Calculated properties

With DFT (PBEsol), we obtain for intermetallic Sr2Ni3 (space group Immm) a density of states within about 0.2 eV of the Fermi energy of 0.648 states/eV per atom, an isotropic shear modulus μ (Hill approximation) of 28.84 GPa, a VRH-averaged elastic modulus E of 74.57 GPa, a Poisson's ratio νH in the Hill approximation of 0.293, a longitudinal sound speed in the polycrystalline material of 4.052 km s⁻¹ and a speed of sound (shear waves, polycrystal) of 2.194 km s⁻¹. Calculations on intermetallic Fe7Pt6 (space group R-3m) with DFT (r2SCAN) yield a density of states within about 0.4 eV of the Fermi energy of 0.580 states/eV per atom, a spin polarization ratio near the Fermi energy of -52.39 % and a maximum atom-resolved spin moment of 2.920 μ_B. With DFT (r2SCAN), we obtain for the (10-10) face of strontium rhodium antimonide (Sr6RhSb2) (space group P-62m) (thickness t = 7.5 Å) a work function of 2.5 eV. Calculations on the intermetallic BaPdSn3(100) surface (space group I4mm) (thickness t = 9.8 Å) with DFT (r2SCAN) (remark: doubtful) yield a density of states within about 0.2 eV of the Fermi energy of 0.412 states/eV per atom. With PET-OMat-S (machine-learned potential), we obtain for ordered HfTe0.5Se0.5 (space group Pc) a volume of 22 Å³ per atom. Calculations on the intermetallic FePt5Zn4(110) surface (space group P4/mmm) (thickness t = 4.0 Å) with DFT (PBEsol) yield a magnetic moment of 0.3 μ_B/atom. With DFT (r2SCAN), we obtain for Mg6SSe5 (space group P31m) a formation energy of -1.5 eV per atom. With DFT (LDA), we obtain for a substitutional phosphorus impurity at the tellurium site (PTe) in nickel(II) telluride (NiTe) (space group R3m) (on 1 of 15 sublattice sites) (remark: doubtful: it includes the strain energy of another functional's geometry) an energy of substitution of -0.1 eV. With DFT (r2SCAN), we obtain for Ta substituting for Ca in SrCa2Zn9 (space group C2/m) (1 in 6) a density of states within about 0.4 eV of the Fermi energy of 0.438 states/eV per atom. Experimentally, undoped Bi2Te2Se (kawazulite, rhombohedral tetradymite-type, R-3m) has a band gap of 0.3 eV (single crystal, 295 K, infrared reflectance with Kramers-Kronig analysis). With r2SCAN0, we obtain for a substitutional scandium impurity at the bismuth site (ScBi) in kawazulite (Bi2Te2Se) (on 1 of 14 sublattice sites) a calculated widest gap in the density of states around EF of 1.852 eV and a calculated energy of the lowest unoccupied state relative to the highest occupied state of 1.852 eV. With hybrid DFT (HSE06), we obtain for intermetallic Ta4Re2MoIr (space group Pmmm) a calculated bandgap energy of 0.0 eV. Calculations on a substitutional chlorine impurity at the sulfur site (ClS) (next to 1 Hg and 3 Zn) in ordered Hg0.5Zn0.5S0.5Se0.5 (space group Cm) (on 1 of 9 sublattice sites) with PET-OMat-S (machine-learned potential) yield an energy of substitution of -0.4 eV. With DFT (r2SCAN), we obtain for CaPb7Se8 (space group P4/mmm) (far pair) a minimum Ca–Ca separation of 6.156 Å. Calculations on the (001) surface of K2VBr6 (space group C2/m) (11.8 Å film) with vdW-DF2 yield a magnetic moment of 0.1 μ_B/atom. With DFT (r2SCAN), we obtain for the (10-10) face of calcium lead telluride (CaPb2Te3) (space group P-3m1) (thickness t = 11.8 Å) a surface formation energy of 0.5 J/m². Calculations on the (110) surface of MnCu2Ga (space group Fm-3m) (8.3 Å film) with BEEF-vdW yield a density of states within about 0.2 eV of the Fermi energy of 0.449 states/eV per atom and a maximum atom-resolved spin moment of 3.920 μ_B. With rev-vdW-DF2, we obtain for intermetallic Ni6AuAg3In2 (space group P3m1) (remark: doubtful: it includes the strain energy of another functional's geometry) a formation energy of 0.1 eV per atom. With DFT (r2SCAN), we obtain for an atomically thin sheet of ZrSeTe (space group P6_3mc) (2L) an ionization energy of 5.0 eV. Calculations on the intermetallic NiAgCu2(11-20) surface (space group R-3m) (thickness t = 6.6 Å) with PET-OMat-S (machine-learned potential) yield a surface formation energy of 1.3 J/m². Calculations on Rb5AgO2S (space group P4/mmm) with MS0 yield a volume of 32 Å³ per atom. With DFT (PBEsol), we obtain for the intermetallic MoPd3(100) surface (space group I4/mmm) (thickness t = 3.8 Å) a density of states within about 0.2 eV of the Fermi energy of 1.239 states/eV per atom. Calculations on the (100) face of potassium lithium fluoride (KLi2F3) (space group I4/mmm) (thickness t = 5.6 Å) with vdW-DF2 yield a calculated minimum direct band gap of 5.115 eV. Calculations on the ordered Sr0.8Ca0.2O(001) surface (space group I4/m) (thickness t = 5.1 Å) with hybrid DFT (HSE06) yield an ionization energy of 4.3 eV. Calculations on the (10-10) surface of MgSc2SnO6 (space group P-3m1) (8.7 Å film) with hybrid DFT (HSE06) yield a mean nearest-neighbour (NN) spacing of 1.990 Å, a geometric slab thickness excluding atomic radii of 7.559 Å and a minimum nearest-neighbour distance of 1.831 Å.